compound, space group, case, functional, remark, volume per atom [Å³/atom], observed
PbSrSn2O6, "Pmm2, No. 25", -, PBE, -, 14.1, -
SnSi3Ge4, "Amm2, No. 38", -, GFN1-xTB (tight binding), -, 24.1, -
CuGaS2, "P3m1, No. 156", under biaxial strain of -3% in the (0001) plane, PBE+D3, -, 18.3, unstrained CuGaS2 (I-42d): volume = 18.75 Å³/atom (diffraction)
ZrHfCN, "R3m, No. 160", -, PBE, -, 12.4, -
BiSbTe, "P3m1, No. 156", -, PET-MAD-S 1.6 (machine-learned potential), -, 34.5, -
Ge2Si, "C2/m, No. 12", under biaxial strain of +0.5% in the (010) plane, Tersoff (force field), -, 21.9, -
TiAl3O6, "R3, No. 146", -, SevenNet-l3i5 (machine-learned potential), -, 9.3, -
HfPbCSn, "P3m1, No. 156", -, r2SCAN, -, 21.8, -
Sr2HfNbO6, "I4/m, No. 87", under biaxial strain of -2.25% in the (100) plane, r2SCAN, -, 13.0, -
MoSeTe, "P3m1, No. 156", under biaxial strain of +0.75% in the (0001) plane, PET-OMat-S+D3(BJ) (machine-learned potential), -, 22.1, -
Nb2O5, "Pbam, No. 55", -, PBEsol, -, 17.3, Nb2O5 (C2/c): volume = 11.91 Å³/atom (diffraction)
Mn3RhN, Pm-3m, at 6 GPa, PET-OMat-S (machine-learned potential), -, 11.3, -
Ge11Si, Cm, +0.5% biaxial strain in the (010) plane, PBEsol, -, 22.9, -
TaNbO5, "P1, No. 1", -, PBEsol, doubtful: the cell's symmetry or starting geometry may have kept it from a lower structure, 13.8, -
W3Ag, Cmmm, -, EAM (force field), -, 16.6, -
Ti6CN5, "C2/m, No. 12", under biaxial strain of +1% in the (100) plane, MACE-MPA-0 (machine-learned potential), -, 9.7, -
Bi4Ti3O12, C2/m, +0.8% biaxial strain in the (001) plane, PBE, -, 13.6, unstrained Bi4Ti3O12 (Fmmm): volume = 12.97 Å³/atom (diffraction)
CaPbTi2O6, "Pmm2, No. 25", uniaxial [010] strain of -0.75%, CHGNet 0.3.0 (machine-learned potential), doubtful: it relaxed to a cell whose proportions differ from the given one's by over 8%, 13.7, -
Mg2Hg4S3Te3, "P3m1, No. 156", -, PET-OMat-S (machine-learned potential), -, 30.5, -
NiZn5O6, P3m1, +2% biaxial strain in the (0001) plane, PBEsol, -, 11.9, -
beta′-AgZn, "Pm-3m, No. 221", -, WC, -, 15.3, volume = 15.72 Å³/atom (diffraction)
Ca3PH3, "Pm-3m, No. 221", -, SevenNet-0 (machine-learned potential), -, 22.8, -
GeRuSe4, "Cmmm, No. 65", -, MACE-MPA-0 (machine-learned potential), -, 23.1, -
Nb2CN, "P4/mmm, No. 123", under biaxial strain of +0.5% in the (001) plane, r2SCAN, -, 11.1, -
TiSeS, "P3m1, No. 156", -, PBE+D3(BJ), -, 19.8, -
Mg2Zn3O5, "Cm, No. 8", under biaxial strain of -2.4% in the (001) plane, rigid-ion Morse (force field), -, 11.7, -
GeSi7, "Pm, No. 6", -, PBE, -, 20.8, -
ScIn2AlO6, "R3, No. 146", "R3 configuration, 100% heteroatomic pairs", SevenNet-l3i5+D3(BJ) (machine-learned potential), -, 11.4, -
GaYP2, P3m1, -, MACE-MPA-0 (machine-learned potential), -, 25.9, -
AuGa2, "Fm-3m, No. 225", -, PBEsol, -, 18.8, volume = 18.57 Å³/atom (diffraction)
Ti3TaCo8, "R3m, No. 160", -, PBEsol, -, 11.8, -
Zn5Se4Te, "I-4m2, No. 119", -, Stillinger-Weber (force field), -, 24.0, -